Calculated properties

According to PBE, MgHgSeTe (P3m1) has a volume per atom of 32.3 Å^3/atom. According to PBEsol, Mg4VN4 (P-43m) (+1.2% biaxial strain in the (001) plane) has a volume per atom of 12.3 Å^3/atom. According to LDA, Tl2Te5 (I4/m) has a volume per atom of 33.3 Å^3/atom. At the PBEsol level, SrSnZr2O6 (Pmm2) shows a volume per atom of 14.2 Å^3/atom. According to rev-vdW-DF2, Sn2Si3C4Ge (P3m1) ((0001) in-plane biaxial strain of -1.5%) has a volume per atom of 14.2 Å^3/atom. When BaAgAs (P63/mmc) is measured, the volume is 27.32 Å³/atom (diffraction). At the MACE-MPA-0 (machine-learned potential) level, BaAgAs (P6_3/mmc) shows a volume per atom of 28.3 Å^3/atom. When CdF2 (Fm-3m) at ambient pressure is measured, the volume is 13.03 Å³/atom (diffraction). According to PET-MAD-S 1.6 (machine-learned potential), cubic CdF2 (under an applied pressure of 4.5 GPa) has a volume per atom of 12.5 Å^3/atom. At the PBEsol level, BaSrNbZrO6 (Pmmm) shows a volume per atom of 13.8 Å^3/atom. At the MACE-MPA-0+D3(BJ) (machine-learned potential) level, ordered W0.25Mo0.75S2 (Pmm2) ((010) in-plane biaxial strain of -1.5%) shows a volume per atom of 17.5 Å^3/atom. At the rigid-ion Morse (force field) level, Mg3ZnO4 (R-3m) (+0.5% uniaxial strain along [11-20]) shows a volume per atom of 9.4 Å^3/atom. According to PBEsol, Pb2ZrTiO6 (P4/mmm) has a volume per atom of 13.2 Å^3/atom. Measurements on Co (Fm-3m) find a volume of 11.13 Å³/atom (diffraction). At the r2SCAN level, beta-Co shows a volume per atom of 10.9 Å^3/atom. According to PET-OMat-S (machine-learned potential), VHfTa2Si2 (Amm2) (under an applied pressure of 6 GPa) has a volume per atom of 15.8 Å^3/atom. According to LDA, Cs2AuInBr6 (Fm-3m) has a volume per atom of 31.0 Å^3/atom. At the r2SCAN level, Li4Mg2PbSn (R-3m) (+1.5% uniaxial strain along [0001]) shows a volume per atom of 19.2 Å^3/atom. According to PBEsol, Hf2GeO6 (P-3m1) has a volume per atom of 10.2 Å^3/atom. Experimentally, unstrained LiZnP (F-43m) has a volume of 16.08 Å³/atom (diffraction). According to SCAN, half-Heusler LiZnP (under uniaxial strain of +1.5% in the [110] direction) has a volume per atom of 15.5 Å^3/atom. At the PET-OMat-S (machine-learned potential) level, Zn4S3Se (Pm) shows a volume per atom of 21.0 Å^3/atom. At the PBEsol level, BaPbZr2O6 (Pmm2) ((001) in-plane biaxial strain of -3%) shows a volume per atom of 14.2 Å^3/atom. At the LDA level, CuInBr4 (P2/m) shows a volume per atom of 25.1 Å^3/atom. When PdTe2 (P-3m1) is measured, the volume is 23.90 Å³/atom (113 K, diffraction). According to PBE, PdTe2 (Pa-3) has a volume per atom of 25.0 Å^3/atom. According to PBE, Ba2AgSb (Fm-3m) has a volume per atom of 36.4 Å^3/atom. According to LDA, Pb2SnS2Se (Imm2) (+1.5% biaxial strain in the (001) plane) has a volume per atom of 25.4 Å^3/atom. According to LDA, CdSe (P6_3mc) has a volume per atom of 27.3 Å^3/atom. At the MACE-MPA-0 (machine-learned potential) level, CaPbTi2O6 (I4mm) shows a volume per atom of 13.6 Å^3/atom. According to PBE+U, Bi2CoNiO6 (C2/c) has a volume per atom of 11.8 Å^3/atom. At the PET-MAD-S 1.6 (machine-learned potential) level, ordered Zr0.5Ti0.5Si2 (F222) shows a volume per atom of 15.3 Å^3/atom. At the rev-vdW-DF2 level, Ge4S2SeTe (Pm) shows a volume per atom of 23.8 Å^3/atom. According to PBE+U, Gd3Pt4Au7 (Pnnm) has a volume per atom of 20.7 Å^3/atom. At the GFN1-xTB (tight binding) level, ordered In0.75Ga0.25P (P-4m2) shows a volume per atom of 25.3 Å^3/atom. At the MACE-MPA-0 (machine-learned potential) level, CoAuSi2 (Pmn2_1) shows a volume per atom of 14.1 Å^3/atom. Experimentally, Ni (Fm-3m) has a volume of 10.94 Å³/atom (293 K, diffraction). According to RPBE, bcc Ni has a volume per atom of 11.3 Å^3/atom.